Calculated properties

t-hafnia, biaxially strained by -3.6% in the (100) plane / GW (G0W0@LDA) / calculated bandgap: 6.2 eV; vs measured: unstrained HfO2 (monoclinic, P21/c): band gap = 5.7 eV
h-ScN (P63/mmc) / PET-OMAD-S (machine-learned potential) / incompressibility: 163 GPa; vs measured: ScN (Fm-3m): bulk modulus = 221 GPa (powder, synchrotron XRD in a diamond anvil cell to 53.9 GPa)
Ba2LaNbO6 (C2/m) / PBEsol / elastic Debye temperature θD: 347.3 K
RbYS2 (R-3m, No. 166) / GLLB-SC / electron effective mass: 0.62 m_0
SbVSe4 (P-6m2, No. 187), AFM, alternating (10-10) planes / PBE+D3(BJ) / calculated bandgap: 0.0 eV
SiGe15 (P3m1, No. 156) / rSCAN (remark: doubtful: it includes the strain energy of another functional's geometry) / formation energy per atom: 0.0 eV/atom
RbBiV2O7 (Pmc21, No. 26) / PBE+U / atomic volume: 14 Å^3/atom
C3Si7 (R3m, No. 160) / r2SCAN / mass per unit volume: 2.840 g/cm3 / average distance from each atom to its closest neighbor: 1.980 Å / cell length a: 3.306 Å / c-axis length: 43.12 Å / mean distance between the carbon site and the 4 closest atoms: 1.970 Å
CaTiO3 (calcium titanium oxide) (R-3, No. 148) / HSEsol / calculated bandgap: 5.3 eV; vs measured: CaTiO3 (Pnma): band gap = 3.2 eV (powder, 295 K, UV-vis absorption)
CdMnO2 (Pmmm) / PBE / atomic volume: 12 Å^3/atom
Hf4CN2 (Cmme, No. 67) / PW91 (remark: doubtful: it includes the strain energy of another functional's geometry) / formation energy per atom: -1.3 eV/atom
AlSb (F-43m) / PBEsol (remark: doubtful) / electron effective mass: 0.16 m_0; vs measured: electron mass = 0.3 m_e (approximate)